{"formula": "cubic Br3RbSn", "sg": "Pm-3m, No. 221", "xc": "DFT (PBEsol)", "calculated VBM–CBM gap [eV]": 0.23}
{"formula": "orthorhombic Al3CoNbTi", "sg": "Amm2, No. 38", "xc": "DFT (PBEsol)", "cell volume per atom [Å³ per atom]": 14.6}
{"formula": "monoclinic CrN3Ti2", "sg": "C2/m, No. 12", "xc": "DFT (PBEsol)", "lowest zone-center optical phonon frequency (negative if imaginary) [cm⁻¹]": 123.8}
{"formula": "monoclinic CoGe4NiPd2", "sg": "Pm, No. 6", "xc": "MACE-MPA-0 (machine-learned potential)", "remark": "without LO-TO splitting", "highest Γ-point phonon frequency [cm⁻¹]": 231}
{"formula": "orthorhombic MoN4Zr3", "sg": "Cmmm, No. 65", "case": "under uniaxial strain of -0.75% in the [010] direction", "xc": "DFT (PBEsol)", "average DOS within approximately ±0.2 eV of the Fermi level [states/eV per atom]": 0.321, "E(ε) − E(0) [meV/atom]": 1.208, "applied uniaxial stress (σ > 0 for tension) [GPa]": -4.563}
{"formula": "orthorhombic GeO6Si2", "sg": "C222, No. 21", "case": "under uniaxial strain of -1% in the [001] direction", "xc": "DFT-LDA", "E(ε) − E(0) [meV/atom]": 0.366, "applied uniaxial stress (σ > 0 for tension) [GPa]": -0.739}
{"formula": "21R-SZn", "sg": "R3m, No. 160", "case": "initially R3m, polymorph 1", "xc": "PET-OMat-S (machine-learned potential)", "ΔEf [eV/atom]": -0.82, "measured": "SZn (F-43m): formation enthalpy = -206.1 kJ/mol"}
{"formula": "Hg7ZnSe3Te5", "sg": "R3m", "case": "+1.5% biaxial strain in the (0001) plane", "xc": "PET-OMAD-S (machine-learned potential)", "E(ε) − E(0) [meV/atom]": 3.246, "average in-plane stress (σxx + σyy)/2 (tensile > 0) [GPa]": 1.089}
{"formula": "rhombohedral Ga2Ge3Te6", "sg": "R3m, No. 160", "case": "under biaxial strain of +3% in the (0001) plane", "xc": "rev-vdW-DF2", "cell volume per atom [Å³ per atom]": 27.9}
{"formula": "tetragonal FeRu", "sg": "P4/mmm, No. 123", "case": "under uniaxial strain of +0.5% in the [100] direction", "xc": "SevenNet-l3i5 (machine-learned potential)", "remark": "without LO-TO splitting", "highest Γ-point phonon frequency [cm⁻¹]": 300}
{"formula": "marcasite-type RuAs2", "sg": "Pnnm", "case": "-0.75% uniaxial strain along [010]", "xc": "DFT (PBEsol)", "E(ε) − E(0) [meV/atom]": 1.114, "applied uniaxial stress (σ > 0 for tension) [GPa]": -2.781}
{"formula": "tetragonal CdN2RbSc", "sg": "P-4m2, No. 115", "xc": "DFT-LDA", "K0 [GPa]": 56}
{"formula": "GaS", "case": "sheet", "xc": "r2SCAN+D3(BJ)", "lowest zone-center optical phonon frequency (negative if imaginary) [cm⁻¹]": 72.45}
{"formula": "CsCl-type CsI", "xc": "PW91", "ΔEf [eV/atom]": -1.68, "measured": "formation enthalpy = -337 kJ/mol (298 K)"}
{"formula": "monoclinic ordered Ga1.5Al0.5Se3", "sg": "Cm, No. 8", "xc": "DFT (PBE)", "mass density [g/cm³]": 4.667, "nearest-neighbor distance averaged over all atoms [Å]": 2.457, "lattice parameter a [Å]": 18.79, "unit cell dimension b [Å]": 3.747, "unit cell dimension c [Å]": 7.312, "conventional unit-cell parameter β [degrees]": 101.0}
{"formula": "orthorhombic MoSi4Ta2Ti", "sg": "Pmm2, No. 25", "xc": "PET-OMAD-S (machine-learned potential)", "K0 [GPa]": 177}
{"formula": "monoclinic Br8CdLi3Na3", "sg": "C2/m, No. 12", "case": "under biaxial strain of +0.75% in the (100) plane", "xc": "PET-MAD-S 1.6 (machine-learned potential)", "cell volume per atom [Å³ per atom]": 25.4}
{"formula": "rhombohedral ordered Ga0.5Al0.5N", "sg": "R3m, No. 160", "case": "pressurized to 0.5 GPa", "xc": "DFT (PBE)", "lowest zone-center optical phonon frequency (negative if imaginary) [cm⁻¹]": 176.7, "average ε∞": 5.215, "directionally averaged long-wavelength refractive index": 2.284, "birefringence (ne − no)": -0.002, "measured": "Ga0.5Al0.5N (alloy, P63mc): electronic permittivity = 4.4 (film, in the basal plane, infrared ellipsometry)"}
{"formula": "monoclinic AlN5Sc3Y", "sg": "Cm, No. 8", "xc": "DFT (PBE)", "cell volume per atom [Å³ per atom]": 11.7}
{"formula": "orthorhombic Mo3W4", "sg": "Fmm2, No. 42", "case": "under biaxial strain of -1.5% in the (001) plane", "xc": "PET-OMAD-S (machine-learned potential)", "E(ε) − E(0) [meV/atom]": 9.741, "average in-plane stress (σxx + σyy)/2 (tensile > 0) [GPa]": -6.875}
{"formula": "orthorhombic BaCaO6Zr2", "sg": "Amm2, No. 38", "xc": "SevenNet-l3i5 (machine-learned potential)", "ΔEf [eV/atom]": -3.17}
{"formula": "tetragonal ordered Hf0.5Zr0.5O2", "sg": "P-4m2, No. 115", "xc": "DFT (PBE)", "electron effective mass [m₀]": 0.91}
{"formula": "GeSb2Se2Te2", "case": "sheet, -1.5% uniaxial strain along a shortest lattice vector", "xc": "rVV10", "lowest zone-center optical phonon frequency (negative if imaginary) [cm⁻¹]": 28.03}
{"formula": "cubic Ir2Sr", "sg": "Fd-3m, No. 227", "xc": "MACE-MPA-0 (machine-learned potential)", "cell volume per atom [Å³ per atom]": 19.4}